Computed values

When In4Se8Sn (space group No. 160) (+3% uniaxial strain along [1-100]) is calculated with HSE06, the theoretical bandgap energy is 0.3 eV. When FeGaRh2 (space group No. 123) is calculated with WC, the theoretical bandgap energy is 0.0 eV. When Ir2LaZn2 (space group No. 139) (+3.6% shear strain between [100] and [001]) is calculated with BLYP, the theoretical bandgap energy is 0.0 eV. When BiBrPo (space group No. 156) (+2% uniaxial strain along [11-20]) is calculated with r2SCAN+rVV10, the theoretical bandgap energy is 0.9 eV. When InLaS2 (space group No. 166) (+3% biaxial strain in the (0001) plane, other dimensions held) is calculated with WC, the theoretical bandgap energy is 1.7 eV. We ran optB86b-vdW on Au3Sn (space group I4/mmm) and found that its theoretical bandgap energy is 0.0 eV. When Ba3SrO4 (space group Cmmm) is calculated with HSE06, the theoretical bandgap energy is 3.4 eV. We ran DD-r2SCANH on AsBr2Ca3Cl (space group No. 123) and found that its theoretical bandgap energy is 3.2 eV. We ran LDA on Co6MoTi (space group No. 187) (-2% biaxial strain in the (0001) plane) and found that its theoretical bandgap energy is 0.0 eV. Experimentally, C30H12O4 (P-1) has an optical gap of 2.2 eV (film, UV-vis absorption onset). When C30H12O4 (space group No. 2) (at 2 GPa) is calculated with Hartree-Fock, the theoretical bandgap energy is 6.3 eV. We ran SOGGA on PbPt2Sn (space group No. 43) and found that its theoretical bandgap energy is 0.0 eV. When Ag2GeS3SeSr (space group No. 4) is calculated with HSE06, the theoretical bandgap energy is 1.3 eV.